Formula	Space group	Case	Method	Remark	Result	observed
CaI2	P-3m1	-	optB88-vdW	-	unit-cell edge length a 4.470 angstrom; length of lattice vector c 6.966 angstrom	a = 4.48, c = 6.96 Å (diffraction)
CaC2-type GdC₂	-	-	DFT (PBE)	-	heat of formation -0.19 eV/atom	formation enthalpy -25 kcal/mol, or -0.361 eV/atom (298 K)
GaMo4S8	F-43m	-	vdW-DF2	-	unit-cell edge length a 10.098 angstrom	a = 9.73 Å (single crystal, X-ray diffraction)
alpha-NaFeO2-type KBiSe₂	-	-	B3LYP	-	heat of formation -0.86 eV/atom	-
P-phase NaNbO₃	Pbcm	on the r2SCAN structure	r²SCANh	-	theoretical band gap 3.70 eV	band gap 3.4 eV (approximate typical value)
BiSeI	Pnma	-	BLYP	it relaxed far from the starting structure	heat of formation -0.41 eV/atom	formation enthalpy -27.2 kcal/mol (vapour pressure measurement)
full-Heusler Ru₂VSi	-	-	HSE06+D3	-	unit-cell edge length a 5.815 angstrom	-
CuSCN	Pbca	-	r²SCAN-L	-	theoretical minimum direct energy gap 2.50 eV	CuSCN (rhombohedral beta-CuSCN, R3m): smallest direct gap 3.84 eV (film, UV-vis absorption)